Computed values

Pb4Ga4GeS12 (space group P-421c, no. 114) (biaxially strained by +3.6% in the (001) plane, cell otherwise fixed) was studied in DFT-r2SCAN, where its calculated minimum direct energy gap equals 2.933 eV. Experiment gives unstrained Pb4Ga4GeS12 (P-421c) a band gap of 2.28 eV (optical absorption edge).
Nb2CSe2 (space group R-3m, no. 166) (biaxially strained by +2% in the (0001) plane, cell otherwise fixed) was studied in r2SCAN+D3(BJ), where its average nearest-neighbor distance equals 2.411 Å, its minimum first-shell distance around Se equals 2.630 Å and its longest Se–neighbour distance in the first coordination sphere equals 2.630 Å.
Within PET-MAD-S 1.6 (machine-learned potential), TiRhAgSn (space group F-43m, no. 216) (remark: without LO-TO splitting) is found to have an ω_max(Γ) of 188 cm⁻¹.
Mo3NbSe8 (space group P-6m2) was studied in GFN1-xTB (tight binding) (remark: doubtful: it relaxed to a cell whose proportions differ from the given one's by over 8%), where its average volume per atom equals 19.2 A^3/atom.
Within rigid-ion Morse (force field), BaSrZr2O6 (space group Imm2, no. 44) (uniaxially strained by +2% along [100]) is found to have an average volume per atom of 14.7 A^3/atom.
BeCd5Te6 (space group P3m1, no. 156) (+2.4% (11-20) biaxial strain) was studied in DFT-r2SCAN, where its lattice constant a equals 4.576 Å, its lattice parameter c equals 23.06 Å, its calculated density equals 5.439 g/cm³, its average nearest-neighbor distance equals 2.757 Å, its minimum first-shell distance around Cd equals 2.831 Å and its longest Cd–neighbour distance in the first coordination sphere equals 2.874 Å.
Sc5Co4Sb (space group P4/mmm, no. 123) (ferromagnetic) was studied in DFT-PBEsol, where its average volume per atom equals 16.2 A^3/atom.
CdHgSTe (space group P3m1, no. 156) (biaxially strained by +1.5% in the (11-20) plane, cell otherwise fixed) was studied in PET-MAD-S 1.6 (machine-learned potential) (remark: without LO-TO splitting), where its ω_max(Γ) equals 225 cm⁻¹.
Within HSE12s, Ca4Au3Sb (space group I4/mmm, no. 139) is found to have a DOS near EF (about ±0.2 eV) of 0.426 states/eV per atom.
NdCuCoP2 (space group I-4m2, no. 119) was studied in PET-OMat-S (machine-learned potential), where its Hill-averaged shear modulus GH equals 65.01 GPa, its polycrystalline Young's modulus (Hill) equals 162.9 GPa, its single-crystal elastic constant C11 equals 229.4 GPa, its single-crystal elastic constant C12 equals 64.87 GPa, its single-crystal elastic constant C13 equals 79.00 GPa and its single-crystal elastic constant C33 equals 122.6 GPa.
Fe5Ir4 (space group I4/mmm) was studied in DFT-PBEsol (remark: not the ground state), where its average volume per atom equals 12.2 A^3/atom.
Within SCAN, Mo2Cu3 (space group P4/nmm) is found to have a calculated energy gap of 0.00 eV.